DFT results

## AlTeI [Pnma]
HSE06 results
mean atomic volume: 39.8 Å³ per atom

## SnBi8Ge7Se20 [P3m1, #156]
r2SCAN+rVV10 results
mean atomic volume: 26.3 Å³ per atom

## Mg7CuCa24O32 [Fmmm, #69]
r2SCAN0 results
mean atomic volume: 12.6 Å³ per atom

## Zn2AsN3 [Cmc2_1, #36]
r2SCAN+rVV10 results
mean atomic volume: 11.4 Å³ per atom

## ordered In0.875Al0.125As [F-43m, #216]
HSE06+D3 results
mean atomic volume: 26.6 Å³ per atom

## BiGa15Ir24La8 [Cmm2, #35]
r2SCAN results
mean atomic volume: 17.9 Å³ per atom

## In2Hg3Se6 [C2, #5]
HSE06 results
mean atomic volume: 29.4 Å³ per atom

## Ge64F [P-43m], no spin
r2SCAN results
mean atomic volume: 22.6 Å³ per atom

## CdHg4Se4S [Imm2, #44]
r2SCAN results
mean atomic volume: 28.6 Å³ per atom

## magnesium dimolybdate (MgMo2O7) [P2_1/c, #14]
r2SCAN results
mean atomic volume: 15.8 Å³ per atom
observed: volume 15.68 Å³/atom (diffraction)

## inverse spinel copper(II) gallate [Imma, #74]
r2SCAN+U results
mean atomic volume: 10.2 Å³ per atom

## Au3RhZr2 [P4mm, #99]
r2SCAN results
mean atomic volume: 18.1 Å³ per atom